Calculated properties

stannite Cu2CdSnTe4, substitutional Zn impurity at the Cu site (ZnCu), on 1 of 8 sublattice sites by GGA-PBEsol => a-axis length 6.269 Å, unit-cell edge length c 12.20 Å, mean dopant–neighbour distance over the 4 closest atoms 2.651 Å, relative change in mean atomic volume 1.146 %
Ti2NbCo8Al in Pmm2, Pt substituting for Co (site 2 of 4), 1 in 16 by GGA-PBEsol => a-axis length 4.688 Å, length of lattice vector b 4.640 Å, unit-cell edge length c 6.616 Å, mean dopant–neighbour distance over the 6 closest atoms 2.457 Å, relative change in mean atomic volume 2.281 %
Cs2PtI6 in Fm-3m by GGA-PBEsol => a-axis length 11.28 Å; vs measured: a = 11.361 Å (diffraction)
SnPt3S2Se6 in P3m1, substitutional Cl impurity at the Se site (ClSe) (site 6 of 6), Cl doping level: 16.7% by r2SCAN+D3(BJ) => a-axis length 3.701 Å, unit-cell edge length c 21.94 Å, mean dopant–neighbour distance over the 3 closest atoms 2.605 Å, relative change in mean atomic volume 0.331 %